{"formula": "ZnSe", "sg": "I-4m2, no. 119", "case": "neutral O in an interstitial position (O_i), biaxial ε∥ = +1.2% on (001), 32 atoms/cell", "measured": "undoped ZnSe (phase not stated): band gap = 2.7 eV (300 K, direct; zincblende and wurtzite not distinguished)", "xc": "r²SCAN+D3(BJ)", "theoretical widest gap near the Fermi level [eV]": 1.829, "theoretical gap between filled and empty levels [eV]": 1.829}
{"formula": "WRuN(100) surface", "sg": "P4/nmm, no. 129", "case": "5.7 Å thick", "xc": "PBE", "remark": "doubtful: the cells may differ in a second way, such as a distortion that only some of them made, so their differences needn't come from the stated change", "surface energy [J/m²]": 2.2}
{"formula": "Cs2Mg2Br3I3", "sg": "P-6m2, no. 187", "xc": "PBE0@PBE", "theoretical band gap [eV]": 5.3}
{"formula": "rutile WO2(110) surface", "sg": "P42/mnm, no. 136", "case": "10.5 Å thick", "measured": "WO2 (P21/c): work function = 4.95 eV", "xc": "PBE", "work function [eV]": 5.0}
{"formula": "baddeleyite (ZrO2)", "measured": "band gap = 5.5 eV", "xc": "PBE0@PBE", "theoretical band gap [eV]": 6.3}
{"formula": "AuInSn(11-20) surface", "sg": "P3m1, no. 156", "case": "5.6 Å thick", "xc": "PBE", "mean distance to the nearest neighbour [Å]": 2.813, "distance between the film's outermost nuclei [Å]": 3.909, "shortest distance between two atoms [Å]": 2.802}
{"formula": "CdHgI4", "sg": "P-4m2", "case": "Te substituting for I (next to 2 Cd), 12.5% Te", "xc": "PBE+D3(BJ)", "theoretical widest gap near the Fermi level [eV]": 0.689, "theoretical gap between filled and empty levels [eV]": 0.045}
{"formula": "PbSiC2", "sg": "P3m1, no. 156", "xc": "PBEsol", "lattice constant a [Å]": 3.392, "lattice constant c [Å]": 16.91}
{"formula": "Zn3S2Se", "sg": "Imm2", "case": "Cd substituting for Zn (next to 2 S and 2 Se), 1 in 15", "xc": "HSE06@PBE", "theoretical widest gap near the Fermi level [eV]": 2.757, "theoretical gap between filled and empty levels [eV]": 2.757}
{"formula": "HfSnSe4", "sg": "C2/m, no. 12", "xc": "PBE+D3(BJ)", "mean spacing of the layers [Å]": 6.091}
{"formula": "GeSi13", "sg": "Cm, no. 8", "case": "neutral Ge on the Si site (Ge_Si) (site 4 of 13), supercell of 42 atoms", "xc": "HSE06@PBE", "theoretical widest gap near the Fermi level [eV]": 1.142, "theoretical gap between filled and empty levels [eV]": 1.142}
{"formula": "Mg6SiSnGe(100) surface", "sg": "Imm2, no. 44", "case": "4.6 Å thick", "xc": "PBE", "theoretical band gap [eV]": 0.5}
{"formula": "NiO", "sg": "R-3m, no. 166", "case": "neutral interstitial O (O_i), supercell of 28 atoms", "measured": "undoped NiO (R-3m): band gap = 3.5 eV (4 K, optical reflectivity)", "xc": "PBE", "remark": "doubtful", "theoretical widest gap near the Fermi level [eV]": 0.716, "theoretical gap between filled and empty levels [eV]": 0.716}
{"formula": "BN", "sg": "Fmm2, no. 42", "case": "2D sheet, number of layers: 5", "xc": "rev-vdW-DF2", "ionization potential [eV]": 6.0}
{"formula": "Mo3SeS5", "sg": "Cm", "xc": "PBE+D3(BJ)", "density [g/cm³]": 5.528, "mean distance to the nearest neighbour [Å]": 2.412, "lattice constant a [Å]": 5.494, "lattice constant b [Å]": 9.516, "lattice constant c [Å]": 6.325, "β of the conventional cell [°]": 106.7}
{"formula": "Pt3Pd2", "sg": "C2/m, no. 12", "xc": "vdW-DF-C09", "theoretical band gap [eV]": 0.0}
{"formula": "NiAs-type TiS(10-10) surface", "case": "8.3 Å thick", "xc": "LDA", "mean distance to the nearest neighbour [Å]": 2.361, "distance between the film's outermost nuclei [Å]": 7.368, "shortest distance between two atoms [Å]": 2.306}
{"formula": "CdHg3Se4", "sg": "P-43m, no. 215", "xc": "PET-OMat-S (machine-learned potential)", "shear modulus (Hill average) [GPa]": 14.62, "Young's modulus (Hill average) [GPa]": 39.24, "energy of mixing from HgSe and CdSe in the F-43m structure [meV/atom]": 4.124, "Poisson's ratio (Hill average)": 0.342, "longitudinal speed of sound in a polycrystal [km/s]": 2.952, "transverse speed of sound in a polycrystal [km/s]": 1.447}
{"formula": "GaScAl2O6", "sg": "R3, no. 146", "xc": "PW91", "mean electron mass [electron masses]": 0.46}
{"formula": "SnSi4C5", "sg": "Cm, no. 8", "case": "B atom occupying a C lattice site (B_C) (site 5 of 5), sublattice concentration 1/15", "xc": "LDA", "substitution energy [eV]": 1.7}
{"formula": "Pb2SSe", "sg": "P4/nmm", "case": "neutral Pb-on-Se antisite, 32-atom cell", "xc": "PBEsol", "remark": "doubtful", "net spin moment of the cell [μB]": 0.281, "largest spin moment on one atom [μB]": 0.037}
{"formula": "Cu2AsBr", "sg": "P3m1, no. 156", "xc": "PET-OMAD-S (machine-learned potential)", "volume [Å³ per atom]": 20}
{"formula": "AgInSe2", "sg": "P4/nmm, no. 129", "measured": "AgInSe2 (I-42d): volume = 27.27 Å³/atom (diffraction)", "xc": "PBEsol", "volume [Å³ per atom]": 22}
{"formula": "ZrTiSi2", "sg": "Pmc21, no. 26", "xc": "BLYP", "remark": "doubtful: it includes the strain energy of another functional's geometry", "energy of formation [eV per atom]": -0.6}
{"formula": "beta-Li3N", "sg": "P63/mmc", "measured": "Li3N (hexagonal alpha-Li3N, P6/mmm): band gap = 2.18 eV (single crystal, optical measurement)", "xc": "PBEsol", "theoretical widest gap near the Fermi level [eV]": 1.192, "theoretical gap between filled and empty levels [eV]": 1.192}
{"formula": "LaSi2NbO8", "sg": "I-4m2, no. 119", "xc": "PBEsol", "remark": "doubtful", "hole mass (harmonic mean over directions) [m_e]": 1.267}
{"formula": "Mg3CdO4", "sg": "Pm-3m", "case": "neutral Mg-on-Cd antisite, 32-atom cell", "xc": "PBEsol", "theoretical widest gap near the Fermi level [eV]": 1.275, "theoretical gap between filled and empty levels [eV]": 1.275}
{"formula": "rock salt RbF(001) surface", "case": "8.4 Å thick", "measured": "bulk RbF (rock salt, Fm-3m): band gap = 10.3 eV (mostly low-temperature values)", "xc": "PBEsol+D3(BJ)", "remark": "doubtful", "theoretical smallest direct gap [eV]": 5.721}
{"formula": "VNbC2", "sg": "R-3m, no. 166", "case": "neutral vanadium on the Nb site, supercell of 28 atoms", "xc": "LAK", "density of states within about 0.4 eV of the Fermi level [states/eV per atom]": 0.451}
{"formula": "chalcopyrite MgSiN2", "sg": "I-42d", "case": "(110) surface, 8.2 Å film", "measured": "bulk MgSiN2 (wurtzite-type superstructure, orthorhombic, Pna21): band gap = 5.6 eV (powder, X-ray absorption and emission spectroscopy)", "xc": "HSE06@PBE", "theoretical band gap [eV]": 3.8}
{"formula": "HfZrNbN3(11-20) surface", "sg": "P3m1, no. 156", "case": "9.5 Å thick", "xc": "PBEsol", "work function [eV]": 3.2}
{"formula": "AuCd-type MoPt(001) surface", "case": "19.7 Å thick", "xc": "PBE+rVV10L", "density of states within about 0.2 eV of the Fermi level [states/eV per atom]": 0.798}